When BaLaCo$_2$O$_6$ in P4/mmm (-2% biaxial strain in the (001) plane) is calculated with PBEsol, the volume is 11.1 Å³/atom.

When a sheet of Ge2SSe (+1% uniaxial strain along a shortest lattice vector) is calculated with rev-vdW-DF2, the electron affinity is 3.49 eV.

When Pb$_3$Ge$_2$Si in P3m1 is calculated with PET-OMat-S (machine-learned potential), the volume is 32.6 Å³/atom.

When MgSn$_3$O$_4$ in Cm (+2.4% uniaxial strain along [001]) is calculated with r2SCAN+rVV10, the energy relative to the unstrained cell is 1.401 meV/atom and the uniaxial stress, positive in tension is 1.075 GPa.

When carbon (C) in Fd-3m (+3% biaxial strain in the (110) plane, other dimensions held) is calculated with PET-OMat-S+D3(BJ) (machine-learned potential), the energy relative to the unstrained cell is 36.27 meV/atom and the mean in-plane stress, positive in tension is 32.28 GPa.

When indium(II) sulfide (InS) in R3m is calculated with PBE+D3, the volume is 26.5 Å³/atom. Measurements on InS (Pnnm) find a volume of 23.29 Å³/atom (diffraction).

When Si$_5$C in P3m1 is calculated with SCAN, the density of states within about 0.2 eV of the Fermi level is 0.051 states/eV per atom.

We ran revTPSS on LiFe$_6$Ge$_3$Si in R3m (-3.6% uniaxial strain along [0001]) and found that its theoretical band gap is 0.00 eV.

When HfSSe in R3m (on the lattice of MoSSe) is calculated with PBE+D3(BJ) (remark: without LO-TO splitting), the highest zone-center phonon frequency is 372 cm-1.

We ran r2SCAN+rVV10 on PbSi3C3Sn in P3m1 (remark: doubtful: it includes the strain energy of another functional's geometry) and found that its formation energy is 0.39 eV/atom.

We ran r²SCAN on Sc$_2$AlGaN$_4$ in Pmmm (remark: without LO-TO splitting) and found that its highest zone-center phonon frequency is 720 cm-1.

When TiO2-II in Pbcn is calculated with PBE, the hole mass (harmonic mean over directions) is 1.525 m_e. Experiment gives TiO2 (anatase, I41/amd) a hole mass of 0.8 m_e (298 K).